At the PBEsol level, HfZrFe7 [C2/m] (2/2 SL) shows a density of 9.333 g/cc, an average nearest-neighbor distance ⟨d_NN⟩ of 2.492 angstrom, an a of 4.756 angstrom, a lattice constant b of 8.250 angstrom, a lattice parameter c of 12.08 angstrom and a cell angle beta (conventional cell) of 97.40 degrees.

According to r2SCAN+D3(BJ), silver tetrafluoroaurate (AgAuF4) [Pmmm] (1/1 SL) has a ΔH_f of -1.06 eV atom⁻¹.

According to LDA+SOC, HfCr2 [Fd-3m] has a D(E) averaged from about 0.4 eV below to about 0.4 eV above E_F of 0.754 states/eV per atom.

At the r2SCAN level, CaSn2Se3 [P-3m1] shows a conduction-band effective mass of 0.19 m₀.

At the OFR2 level, Au3GaTe4 [I-42m] shows a D(E) averaged from about 0.4 eV below to about 0.4 eV above E_F of 0.497 states/eV per atom.

According to PBEsol, FeCoNiPt [Pm] (2/2 SL) has an average volume per atom of 11.9 Å^3/atom.

At the sX-LDA level, a two-dimensional structure of Pb2Bi2S5 (bilayer, 0° twist, S over deeper-lying S) (remark: doubtful: the run may have ended in a false, metastable or unconverged electronic or spin state) shows an IP of 6.55 eV.

According to LDA, HfTiWAl2Ga [Cm] (1/1 SL) has a D(E) averaged from about 0.4 eV below to about 0.4 eV above E_F of 0.684 states/eV per atom.

According to r2SCAN, zincblende germanium carbide has a hole effective mass m_h* harmonically averaged over directions of 0.327 m₀.

At the LAK level, KRbBr2F2 [Cmmm] (1/1 SL) shows a calculated energy gap of 2.75 eV.

At the SG4 level, Ni4In3Sn3 [P2/m] (1 + 1 superlattice) shows a calculated energy gap of 0.00 eV.

At the HSE06 level, MgTaPtAu [P4mm] (1/1 SL) shows a calculated energy gap of 0.00 eV.

According to OFR2, MnNbCo4 [Pmma] (2/2 SL) (remark: doubtful: it includes the strain energy of another functional's geometry) has a ΔH_f of -0.07 eV atom⁻¹.

At the LDA level, Ti6HfAl [P-6m2] (1/1 SL) (remark: doubtful: it includes the strain energy of another functional's geometry) shows a ΔH_f of -0.05 eV atom⁻¹.

According to LDA, YBiIn2O6 [P-6m2] (2/2 SL) has a hole effective mass m_h* harmonically averaged over directions of 1.716 m₀.

At the SevenNet-0 (machine-learned potential) level, Ti5Cr [P-62m] (remark: doubtful: it relaxed to a cell whose proportions differ from the given one's by over 8%) shows a G_VRH of 20.15 GPa, a VRH-averaged elastic modulus E of 57.36 GPa, an elastic stiffness constant C11 of 148.8 GPa, an elastic stiffness constant C12 of 121.2 GPa, an elastic stiffness constant C13 of 103.1 GPa and an elastic stiffness constant C33 of 168.7 GPa.

According to r2SCAN, a two-dimensional structure of Ti2PSe2 (2L, parallel, top-layer Se over bottom-layer Ti) has a D(E) averaged from about 0.2 eV below to about 0.2 eV above E_F of 0.385 states/eV per atom.

At the PBEsol level, Co4NiAg [Amm2] shows an average volume per atom of 11.4 Å^3/atom.

At the r2SCAN level, Ta2NiRh [Pmm2] (3/3 SL) shows an average volume per atom of 14.9 Å^3/atom.

According to PBEsol, Sc3ZnN [Pm-3m] has an average volume per atom of 16.5 Å^3/atom.

According to SevenNet-0 (machine-learned potential), Er2BiSe [R-3m] has a ΔH_f of -1.31 eV atom⁻¹.

According to vdW-DF2, CrFe2Co [I-4m2] has a calculated energy gap of 0.00 eV.

According to PET-MAD-S 1.6 (machine-learned potential), Au2In2Bi [P-3m1] has a bulk modulus K of 68 GPa.

According to r2SCAN, NiSnN2 [I-42d] (remark: doubtful: a missing or small moment may come from starting with too little spin, or none) has a calculated energy gap of 0.00 eV.

At the PBEsol level, TaVCo2Ni2Si6 [Pm] (1/1 SL) shows a ΔH_f of -0.51 eV atom⁻¹.

According to MS2, MoWV8 [P4/m] (1/1 SL) (remark: doubtful: it includes the strain energy of another functional's geometry) has a ΔH_f of -0.05 eV atom⁻¹.

According to PBEsol, Ni2ZrTi [P-1] (4/4 SL) has a Zr–neighbour distance averaged over the 7 closest atoms of 2.652 angstrom.

At the HISS level, Sc3Ru2Fe [Cmmm] shows a calculated energy gap of 0.00 eV.

According to r2SCAN, rutile WO2 [P42/mnm] has a density of 10.77 g/cc, an average nearest-neighbor distance ⟨d_NN⟩ of 1.971 angstrom, an a of 4.979 angstrom, a lattice parameter c of 2.686 angstrom and a W–neighbour distance averaged over the 6 closest atoms of 2.024 angstrom. In the lab, WO2 (P21/c) shows a density of 11.05 g/cm³.

According to HSE06, HfZrNb2 [Cmm2] has a ΔH_f of 0.13 eV atom⁻¹.

At the r2SCAN level, NdMnGe [P4/nmm] (remark: not the ground state) shows a D(E) averaged from about 0.4 eV below to about 0.4 eV above E_F of 1.608 states/eV per atom, a spin polarisation in the vicinity of the Fermi level of 53.85 % and a largest local magnetic moment (spin contribution) of 4.021 μ_B. Measurements on it find an ordered moment of 3.17 μB (for Mn, 2 K, neutron powder diffraction).

At the r2SCAN+SOC level, CuPdSn [I4/mmm] (remark: doubtful: it includes the strain energy of another functional's geometry) shows a ΔH_f of -0.23 eV atom⁻¹.